Simulation summary

formula & symmetry & case & method & average volume per atom [Å³/atom] & observed \\
\hline
hafnium germanate (HfGeO$_4$) & Cmmm & - & DFT-r2SCAN & 10.9 & HfGeO4 (I41/a): volume 10.34 Å³/atom (diffraction) \\
yttrium orthoniobate (YNbO$_4$) & Cmmm & at 7.5 GPa & DFT-PBE & 12.8 & YNbO4 (C2/c) at ambient pressure: volume 12.22 Å³/atom (diffraction) \\